Computed values

Compound, Symmetry, Case, Functional, Remark, Result, expt.
AuCu3-type ScIn3, Pm-3m, on the lattice of YIn3, DFT (PBEsol), doubtful, Fermi velocity averaged over the Fermi surface 5.813 10⁵ m/s, -
hexagonal Gd₂O₃, P3̄m1, -, PET-OMat-S+D3(BJ) (machine-learned potential), -, atomic volume 14.1 Å³ per atom, Gd2O3 (Ia-3): volume = 15.70 Å³/atom (diffraction)
Ba₂Sb₂O₅, P2₁/c, ε_biax = +1% in the (001) plane, PBEsol+D3(BJ), -, CBM effective mass 0.52 mₑ, -
NbP, I4₁md, "+2.25% (001) biaxial strain, out-of-plane dimension fixed", DFT (PBEsol), -, lowest ω_opt(Γ) (< 0 if imaginary) 169.6 cm⁻¹, -
GaAl₂LuO₆, R3, -, DFT (PBE), -, harmonic mean of the directional hole effective masses 1.843 mₑ, -
Ru₂Zn₃, P4₁32, -, SevenNet-l3i5 (machine-learned potential), without LO-TO splitting, maximum zone-center phonon frequency (no LO-TO splitting) 189 cm⁻¹, -
ordered Cd₀.₂₅Mg₀.₇₅S₀.₇₅Se₀.₂₅, P3m1, -, PBE0@PBE, -, theoretical energy band gap 3.85 eV, -
Hg₄CsAs₃, P4/mmm, -, DFT (r2SCAN), doubtful, c-axis length 10.22 Å, -
ordered AlP₀.₅As₀.₅, P3m1, "ε_[0001] = -2%, uniaxial", DFT (PBEsol), -, E_strain 4.094 meV atom⁻¹; uniaxial stress σ (positive in tension) -2.915 GPa, -
ZnSnO₂, Imma, -, rev-vdW-DF2, -, unit cell dimension a 5.488 Å; b-axis length 5.570 Å; c-axis length 9.035 Å; density 5.197 g cm⁻³; mean nearest-neighbour (NN) spacing 2.073 Å, -
Ni₂Fe, I4/mmm, -, SevenNet-0 (machine-learned potential), -, bulk elastic modulus 122 GPa, -
ordered Sn₀.₅Ge₀.₂₅Si₀.₂₅, C222, -, DFT (PBEsol), -, mean density of states in a window of roughly ±0.2 eV centred on EF 0.419 states/eV per atom; Fermi velocity averaged over the Fermi surface 11.02 10⁵ m/s, -
Ag₃BO₃, R32, -, rSCAN, "doubtful: the average over energy may be far from the value at the Fermi level itself, and can even change the other way", mean density of states in a window of roughly ±0.2 eV centred on EF 0.204 states/eV per atom, -
Al₄In₂N₅P, P3m1, ε_biax = +1% in the (0001) plane, DFT (r2SCAN), -, mean density of states in a window of roughly ±0.4 eV centred on EF 0.034 states/eV per atom, -
Cd2AlIn3O8, R-3m, -, DFT (LDA), doubtful, harmonic mean of the directional hole effective masses 1.855 mₑ, -
α-cristobalite-like CO2, P41212, -, PET-OMAD-S (machine-learned potential), -, atomic volume 7.5 Å³ per atom, "CO2 (Pa-3): volume = 14.82 Å³/atom (150 K, diffraction)"
ordered Ge₀.₅Si₀.₅O₂, C222₁, -, DFT (PBE), -, unit cell dimension a 7.181 Å; b-axis length 7.189 Å; c-axis length 7.114 Å; density 2.979 g cm⁻³; smallest first-neighbour distance of silicon 1.635 Å; maximum first-shell bond length around silicon 1.637 Å, -
MoO₂, -, 2D sheet, PBE0@PBE, -, theoretical energy band gap 2.40 eV, -
Hg2NI, R3m, at 2 GPa, DFT (PBE), -, unit cell dimension a 3.970 Å; c-axis length 22.71 Å; density 8.712 g cm⁻³; mean nearest-neighbour (NN) spacing 2.391 Å; mean I-site bond distance (CN = 4) 3.056 Å, -
AcH₂, Fm3̄m, "ε_[111] = -2.25%, uniaxial", SevenNet-l3i5 (machine-learned potential), without LO-TO splitting, maximum zone-center phonon frequency (no LO-TO splitting) 934 cm⁻¹, -
NbV₄N₅, R3̄m, -, MACE-MPA-0 (machine-learned potential), -, G_VRH 98.47 GPa; isotropic Young's modulus in the Voigt–Reuss–Hill (VRH) scheme 263.7 GPa; elastic stiffness c11 395.1 GPa; elastic stiffness c12 205.6 GPa; elastic stiffness c13 219.0 GPa; elastic stiffness c33 381.0 GPa, -
CuNaO, I4/mmm, -, DFT (r2SCAN), -, theoretical Eg^dir 1.663 eV, -
ordered TiS₀.₅Se₁.₅, P3m1, -, rev-vdW-DF2, -, mean density of states in a window of roughly ±0.4 eV centred on EF 0.377 states/eV per atom, -
PtNi3Al4, R3, -, DFT (PBEsol), doubtful, mean density of states in a window of roughly ±0.2 eV centred on EF 0.257 states/eV per atom, -